Calculated properties

DFT (PBEsol) run on rhombohedral Ba2LaRuO6 (space group R-3), under biaxial strain of -0.75% in the (0001) plane (remark: not the ground state) finished: net spin moment = 0.30 Bohr magnetons per atom
AM05 run on ScIrRhSi2 (space group I-4m2) finished: formation energy from the elements = -1.06 eV per atom
HSE12s run on monoclinic nickel monosilicide (space group C2/m) finished: calculated band gap = 0.00 eV; vs lab value: NiSi (Pnma): band gap = 0 eV (a metal, no gap)
DFT (r2SCAN) run on TiAg2 (space group P6/mmm) finished: in-plane ρλ product = 12.24 10⁻¹⁶ Ω m², ρ_0 × λ (∥ c) = 7.172 10⁻¹⁶ Ω m²
PET-OMat-S+D3(BJ) (machine-learned potential) run on Cs3RbBr8 (space group Cm) finished: v_t (polycrystal) = 0.893 km s⁻¹, Θ_D (elastic) = 84.37 K
DFT (PBEsol) run on rhombohedral Cd4SnSSe4 (space group R3m) finished: mean atomic volume = 22.5 Å³ per atom
DFT (r2SCAN) run on orthorhombic NbV3C4 (space group Pmmm) finished: density of states within about 0.2 eV of the Fermi energy = 0.504 states/eV per atom
rVV10 run on monoclinic Sn2PtS6 (space group C2/m) finished: mean atomic volume = 22.1 Å³ per atom
rVV10 run on Cu2SbNS8 (space group C2) (remark: doubtful) finished: m_e* = 1.22 m0
GLLB-SC run on chalcopyrite magnesium silicon arsenide (space group I-42d), under biaxial strain of -0.8% in the (100) plane finished: calculated band gap = 2.16 eV; vs lab value: unstrained MgSiAs2 (I-42d): optical gap = 1.83 eV (at an unstated temperature)
DFT (r2SCAN) run on cubic LiYRhSb (space group F-43m) finished: m_e* = 0.37 m0
r²SCAN0 run on Al4SnO8 (space group C2/m) finished: calculated band gap = 6.68 eV
DFT (r2SCAN) run on monoclinic Co2AgAl2 (space group C2/m) (remark: doubtful) finished: mean atomic volume = 13.8 Å³ per atom
PET-OMat-S (machine-learned potential) run on rhombohedral nickel monoxide (space group R-3m), ε_[1-100] = -2%, uniaxial finished: mean atomic volume = 9.3 Å³ per atom; vs lab value: unstrained NiO (Fm-3m): volume = 9.12 Å³/atom (diffraction)
PET-OMat-S (machine-learned potential) run on B5P3AsSb (space group R3m), +5.4% shear strain between [1-100] and [0001] finished: frequency of the lowest Γ-point optical mode (negative values denote imaginary frequencies) = 85.69 cm⁻¹
DFT (PBEsol) run on Y4InAl (space group P-6m2), on the lattice of Sc4InAl finished: frequency of the lowest Γ-point optical mode (negative values denote imaginary frequencies) = 62.87 cm⁻¹